1. chalcopyrite cadmium germanium arsenide, point defect Mg_Ge, 1/8 substitution: r2SCAN calculated largest spacing between adjacent energy levels near the Fermi level 0.244 eV, calculated energy gap between occupied and unoccupied states 0.000 eV; vs measured: undoped CdGeAs2 (I-42d): band gap = 0.53 eV
2. (100)-oriented Cu4MnS5 surface (I-4), 8.1 Å slab: PBEsol workfunction 5.5 eV
3. ZrTe2 (C2/m), (100) surface, 9.5 Å film: HSE06 workfunction 4.7 eV
4. Nb2Ta3C5 (Immm), neutral point defect Va_Ta (site 1 of 2), vs. pure elements, 50 atoms/cell: r2SCAN+rVV10 (remark: doubtful: it includes the strain energy of another functional's geometry) defect formation energy 4.1 eV